Cu<sub>2</sub>CdSiS<sub>2</sub>Se<sub>2</sub> (Fmm2) (2 GPa) was studied in SevenNet-l3i5 (machine-learned potential), where its lowest optical phonon at the zone centre (negative if imaginary) equals 43.99 cm⁻¹.

Rb<sub>2</sub>LiBi (Cmcm) ((001) biaxial strain, ε<sub>∥</sub> = +2%, ε<sub>⊥</sub> = 0) was studied in DFT (r2SCAN) (remark: without LO-TO splitting), where its highest zone-center phonon frequency equals 397 cm-1.

Within DFT (LDA), La2SeF2Cl2 (R-3m) (+1.2% uniaxial strain along [1-100]) is found to have an energy relative to the unstrained cell of 1.042 meV/atom and a uniaxial stress, positive in tension of 1.286 GPa.

CuScAl<sub>4</sub>O<sub>8</sub> (R3m) was studied in DFT (r2SCAN), where its volume equals 9.8 Å³/atom.

Within r2SCAN+rVV10, MoO<sub>2</sub>I<sub>2</sub> (C2/c) (4 GPa) (remark: without LO-TO splitting) is found to have a highest zone-center phonon frequency of 854 cm-1.

Sb<sub>2</sub>CrO<sub>2</sub>Se<sub>3</sub> (I4/mmm) was studied in SevenNet-0 (machine-learned potential), where its elastic constant C44 equals 11.35 GPa, its Poisson's ratio (Hill average) equals 0.329, its longitudinal speed of sound in a polycrystal equals 3.788 km/s, its transverse speed of sound in a polycrystal equals 1.915 km/s and its elastic Debye temperature equals 242.4 K.

AgAlGeSe<sub>4</sub> (I-4) was studied in DFT (r2SCAN), where its mean electronic relative permittivity equals 6.977 and its long-wavelength refractive index (mean over directions) equals 2.641.

Within r2SCAN+D3(BJ)-ATM, AuIn (I4<sub>1</sub>/amd) is found to have a volume of 20.1 Å³/atom.

Within PET-OMAD-S (machine-learned potential), RbYS<sub>2</sub> (R-3m) is found to have a volume of 26.4 Å³/atom. Experiment gives RbYS2 (R-3m) a volume of 26.95 Å³/atom (302 K, diffraction).

Cu2CdPbTe4 (I-42m) was studied in DFT (PBEsol), where its volume equals 30.3 Å³/atom.

Within DFT (PBEsol), BaAg<sub>2</sub>P<sub>2</sub> (I4/mmm) (remark: without LO-TO splitting) is found to have a highest zone-center phonon frequency of 347 cm-1.

Within hybrid DFT (HSE06), ScHfMo<sub>4</sub> (F-43m) is found to have a bulk modulus of 194 GPa.

Within DFT (r2SCAN), RbSnInBr<sub>2</sub>Cl<sub>4</sub> (C2) is found to have a formation energy of -1.44 eV/atom.

KRbCdFCl<sub>3</sub> (Imm2) was studied in DFT (r2SCAN), where its highest zone-centre vibration of the computed cell equals 398.3 cm⁻¹.

Within hybrid DFT (HSE06), Au<sub>2</sub>SnCuIn<sub>2</sub> (P-4m2) (remark: without LO-TO splitting) is found to have a highest zone-center phonon frequency of 156 cm-1.

Sc<sub>3</sub>SeS (P2/m) was studied in SevenNet-0 (machine-learned potential), where its shear modulus (Hill average) equals 16.68 GPa, its Young's modulus (Hill average) equals 45.17 GPa, its Poisson's ratio (Hill average) equals 0.354, its longitudinal speed of sound in a polycrystal equals 4.343 km/s, its transverse speed of sound in a polycrystal equals 2.062 km/s and its elastic Debye temperature equals 251.0 K.